Calculated properties

Ta₃TiGa₃Sr₅O₁₈ (P3, No. 143); r²SCAN; atomic volume: 12.3 Å³ per atom
YSbSe₄ (P3̄m1, No. 164); r2SCAN+rVV10; atomic volume: 26.2 Å³ per atom
PdMgY₂O₅ (P2/c, No. 13); r²SCAN; atomic volume: 13.4 Å³ per atom
Y3RuSb6 (P21); r2SCAN+rVV10; atomic volume: 27.4 Å³ per atom
Mn₃CuF₈ (C2/m, No. 12); r2SCAN+U; atomic volume: 12.5 Å³ per atom
GaO(OH)·H₂O (P1, No. 1), spin-paired calculation; r2SCAN+U; atomic volume: 7.9 Å³ per atom
Sc₂NiSe₅ (C2/m, No. 12); r2SCAN+rVV10; atomic volume: 23.5 Å³ per atom
Ag₂Sr₂O₃ (I4/mmm, No. 139); r²SCAN; atomic volume: 18.2 Å³ per atom
PtNiCo₂ (P4/mmm, No. 123); r²SCAN; atomic volume: 12.0 Å³ per atom
Ni₈Mn₇TaAs₈ (R3m, No. 160); r²SCAN; atomic volume: 15.0 Å³ per atom
Fe₃Mg₄Cu₃Sb₂O₁₅ (P6̄2m, No. 189); r2SCAN+U; atomic volume: 11.6 Å³ per atom
Zr₂GeO₆ (C2/c, No. 15); r2SCAN+rVV10; atomic volume: 10.7 Å³ per atom
Ni₃CoWTa₃B₄ (Pm, No. 6); r²SCAN; atomic volume: 10.6 Å³ per atom
CrMgO₄ (Cmcm, No. 63); r²SCAN; atomic volume: 12.0 Å³ per atom [measured: volume = 11.78 Å³/atom (diffraction)]
CoCrSmSi₂ (P4/nmm, No. 129); r²SCAN; atomic volume: 16.1 Å³ per atom
Ni2InGaO5 (P-1); r2SCAN+U; atomic volume: 10.9 Å³ per atom
La₃SbO₃ (C2/m, No. 12); r2SCANh; atomic volume: 22.1 Å³ per atom [measured: volume = 22.02 Å³/atom (293 K, diffraction)]
V2ZnN (P63/mmc), no spin; r²SCAN; atomic volume: 11.5 Å³ per atom
Ga₂BaGeTe₅ (Ima2, No. 46); r²SCAN; atomic volume: 34.4 Å³ per atom
NiYLaS₅ (C2/m, No. 12), spin-paired calculation; r2SCAN+rVV10; atomic volume: 20.3 Å³ per atom
CuYBaO₃ (C2/c, No. 15); r²SCAN; atomic volume: 17.7 Å³ per atom
Ir₃TiO₈ (P2, No. 3); r²SCAN; atomic volume: 10.5 Å³ per atom
FeSb₃O₆ (P6₃/mmc, No. 194); r2SCAN+U+rVV10; atomic volume: 15.8 Å³ per atom
WHgI₆ (P3̄, No. 147); r2SCAN+rVV10; atomic volume: 42.7 Å³ per atom